Calculated properties

LDA predicts that a neutral missing nitrogen atom in HfZrCN (P3m1, No. 156) (36-site supercell) has an average outward displacement of the defect's nearest neighbors of 0.063 angstrom and a maximum change in position of a host atom of 0.129 angstrom.
optB88-vdW predicts that ZrSiC₂ (R3m, No. 160) has a hole effective mass mh* harmonically averaged over directions of 0.751 m_e.
LDA gives a free-standing 2D crystal of InGaSe₂ (P3̄m1, No. 164) (1-layer) (remark: doubtful) an electron affinity (EA) of 4.61 eV.
PET-OMAD-S (machine-learned potential) gives Cd₂Sn₂AsP₃ (C2, No. 5) an enthalpy of formation of -0.09 eV/atom.
r2SCAN predicts that mercury substituting for indium (site 3 of 4) in In₇AlN₈ (P4̄2m, No. 111) (Hg doping level: 7.14%) has an a of 4.912 angstrom, a unit-cell parameter c of 9.933 angstrom, a ⟨dNN⟩ (dopant site, 4-fold coordination) of 2.296 angstrom and a change in average atomic volume of 0.654 %.
r2SCAN predicts that GeBi₂Te₄ (R3m, No. 160) (remark: doubtful: it includes the strain energy of another functional's geometry) has an enthalpy of formation of -0.18 eV/atom. As measured, GeBi2Te4 (alloy, R-3m) has a formation enthalpy of -114 kJ/mol, or -0.1688 eV/atom (quantitative DTA).
PBE gives a sheet of BiSbSe3 (R3m) (1 layer) a computed lowest direct bandgap of 1.086 eV.
PBE gives D023 zirconium trialuminide(100) (I4/mmm, No. 139) (film thickness 10.0 Å) a mean nearest-neighbor separation of 2.837 angstrom, a slab thickness between the outermost nuclei of 8.402 angstrom and a smallest interatomic separation of 2.803 angstrom.